Computed values

Calculations on YbGaSn (P6₃/mmc) with r2SCAN yield a ρph(300 K) along the best-conducting direction (r2SCAN) of 28.34 micro-ohm cm, a ratio of the largest to the smallest principal resistivity calculated with r2SCAN of 1.98, an electrical resistivity due to phonon scattering at 77 K, calculated with Ziman's formula and the r2SCAN functional of 6.77 micro-ohm cm, a temperature coefficient of resistivity (TCR) due to electron-phonon scattering at 300 K, calculated with r2SCAN of 0.347 % per K, a Drude momentum relaxation time at T = 300 K calculated with r²SCAN of 32.7 fs and a Drude plasma frequency calculated with r2SCAN of 2.10 eV.
Calculations on Ba2NiSi3 (P-62m) with r2SCAN yield a cell volume per atom of 24 Å3/atom.
Calculations on LiLuTe₂ (P3̄m1) (temperature: 600, bands: hse06, doping: 20) with Boltzmann transport at a constant relaxation time (r2SCAN's bands fitted to HSE06's, with spin-orbit coupling) yield a CRTA Seebeck coefficient α at an n-type carrier density of 10²⁰ cm⁻³ and 600 K of -266 uV/K, a conductivity effective mass at an electron concentration of 10²⁰ cm⁻³ and 600 K of 0.52 mₑ, an n-type Fermi surface complexity factor Nv*K* at 10²⁰ cm⁻³ and 600 K of 6.4, a doping-optimized n-type power factor at 600 K for a 10 fs scattering time of 59.0 μW/(cm K²), a maximum n-type power factor along the best axis at 600 K (τ = 10 fs) of 87.7 μW/(cm K²) and a thermoelectric power factor (PF) anisotropy ratio, best/worst axis, with electron doping optimized for the best axis (T = 600 K) of 27.0.
Calculations on LiZn₄P₃ (Cm) with HSE06 yield a calculated direct band gap of 1.72 eV.
With HSE06, we obtain for Li2Be(CN2)2 (P42/mcm) (remark: without LO-TO splitting) an ω_max(Γ) of 2308 cm-1.
In experiments on RbCd(CO3)F (P-6m2), the optical gap is 5.05 eV (powder, diffuse reflectance). Calculations on RbCd(CO3)F (P-6m2) with DD-r2SCANH with spin-orbit coupling yield a calculated band gap Eg of 5.9 eV.
Calculations on Hg3TeS2 (Imm2) (temperature: 300) with a constant relaxation time in r2SCAN with spin-orbit coupling yield an undoped Seebeck coefficient at 300 K of -21 uV/K.
Experiment gives TlGaSe2 (C2/c) a refractive index of 2.9 (single crystal, at 633 nm, light polarisation listed as parallel, [001] acoustic wave). With r2SCAN, of the electrons alone, we obtain for TlGaSe₂ (thallium gallium diselenide) (I4/mcm) a birefringence of 0.171 and an optical index n of 2.918.
With DD-RSH-CAM with spin-orbit coupling, we obtain for Zn(SeCN)₂ (zinc selenocyanate) (I4̄) a calculated band gap Eg of 6.1 eV.
Calculations on CsAgO2 (Cmcm) with G0W0 from r2SCAN (with r2SCAN's spin-orbit coupling added) yield a calculated min. direct gap (G0W0, incl. SOC) of 3.60 eV and a calculated G0W0+SOC direct–fundamental gap difference of 0.22 eV.
Calculations on Ir₂GaGe (P2₁/m) with PBEsol yield an E_f of -0.3 eV per atom.
Calculations on K₂PtP₂ (Cmcm) with r2SCAN yield an E_f of -0.4 eV per atom.
Calculations on CdGa₂Ge₂Te₂Br₂ (P3̄m1) with r2SCAN+D4 yield a cell volume per atom of 28 Å3/atom.
Calculations on BaAl₃Si (I4mm) with r2SCAN yield a mass density of 3.64 g/cm³, a decomposition energy (negative if stable) of 49 meV/atom, a cohesive energy of the solid of 3.77 eV per atom and an electronic DOS g(EF) of 0.31 per eV per atom.
Calculations on KCaPt₆B₂ (P6/mmm) with time-dependent LDA yield a position of the main maximum of −Im(1/ε) in TD-DFT of 31.1 eV.
Calculations on ZnSiSbAs (Cc) with HSE06 yield a net spin moment of 0.0 Bohr magnetons per atom.
Calculations on NiZrSe₂ (P2₁/m) (NM calculation) with r2SCAN+rVV10 yield a cell volume per atom of 19 Å3/atom.
With r2SCAN, we obtain for BeGeP₂ (P4̄m2) a mass density of 3.41 g/cm³, a decomposition energy (negative if stable) of -38 meV/atom and a cohesive energy of the solid of 3.95 eV per atom.
With r2SCAN+rVV10, we obtain for In₁₁Ta₄F₂₄ (P1̄) (wavelength: 633, thickness: 10) a minimum plasma energy over polarizations of 0.00 eV, a second-largest principal plasma energy ħω_p as a fraction of the largest of 0.63, a transparency bandwidth above the lowest plasmon energy of 0.16 eV, a reflectance at 633 nm of 51 %, a −ε1/ε2 at 633 nm of 0.09 and a L* colour parameter of 78.
With HSE06, we obtain for KNaAu2H6 (P4/nmm) a calculated direct band gap of 1.61 eV.
In experiments on ZnTe (F-43m), the density is 5.636 g/cm³ (zincblende) and the cohesive energy is 2.4 eV per atom. Calculations on ZnTe (zinc telluride) (F4̄3m) with r2SCAN yield a mass density of 5.60 g/cm³, a decomposition energy (negative if stable) of -403 meV/atom and a cohesive energy of the solid of 2.43 eV per atom.
Calculations on LiCoAs (P4/nmm) with r2SCAN yield an rms group velocity of electrons at the Fermi energy of 3.17 10⁵ m/s and a majority-minus-minority spin difference in the squared Drude plasma frequency Δ(ω_p²) of 0.0 eV².
With r2SCAN, averaged at 300 K, we obtain for Tl2BaW2O8 (R-3m) an average hole effective mass of 1.44 mₑ.
With HSE06, we obtain for Tl₅S₂I (I4/mcm) a calculated band gap Eg of 1.1 eV.
Calculations on NbOBr₂ (niobium oxide dibromide) (Cm) (gap: HSE06, wavelength: 589, thickness: 500) with r2SCAN with independent particles and HSE06's gap, where absorption reaches 1 per μm (remark: by direct transitions alone, 0.76 eV above the indirect gap) yield an optical absorption edge taken at α = 1 μm⁻¹ of 2.59 eV.
Calculations on KBaIrH₆ (F4̄3m) with r2SCAN yield a highest piezoelectric coupling k² for thickness-longitudinal vibration of 0.2 %, a maximum longitudinal piezoelectric coefficient d33 of 2.7 pC/N, a maximum longitudinal piezoelectric stress coefficient of 0.09 C/m2, a highest longitudinal piezoelectric g constant of 42.0 mV m/N, a hydrostatic piezoelectric coefficient dh of 0.0 pC/N and a highest piezoelectric charge constant in shear of 4.8 pC/N.
With r2SCAN+rVV10, we obtain for ScOCl (R-3m) a net spin moment of 0.0 Bohr magnetons per atom.
Calculations on hexagonal lanthanum bromide with LDA yield a TDDFT absorption depth at 30.4 nm of 61.7 nm, a TDDFT absorption depth at 58.4 nm of 11.8 nm, a 30.4 nm reflectivity calculated with time-dependent DFT of 0.64 %, a 58.4 nm reflectivity calculated with time-dependent DFT of 4.4 % and an α⁻¹(30.4 nm)/α⁻¹(58.4 nm) of 5.2.
Calculations on PbYBiSe₄ (P2/m) with r2SCAN+rVV10 yield an E_f of -1.1 eV per atom.
Calculations on PbCl2-type thorium disulfide with a calculation of effective masses (r2SCAN on HSE06's structure, without spin-orbit coupling) yield an effective hole mass mh* along the direction of smallest mass of 0.48 mₑ, an effective hole mass mh* along the direction of largest mass of 1.15 mₑ, an energy separation between the highest and second-highest valence bands at the VBM k-point of 0.11 eV, a minimum CB to CB+1 separation ΔE_min around the CBM of 0.66 eV and a smallest separation ΔE_min to the next band for near-edge hole states of 0.05 eV.
Calculations on Rb₃TeF (Pm3̄m) with HSE06 yield a calculated direct band gap of 3.03 eV.
With r2SCAN+rVV10 with independent particles and r2SCAN+rVV10's gap, where absorption reaches 1 per μm, we obtain for Na₂AgSb (Cmcm) (remark: by direct transitions alone, 0.43 eV above the indirect gap) an optical absorption edge taken at α = 1 μm⁻¹ of 1.26 eV.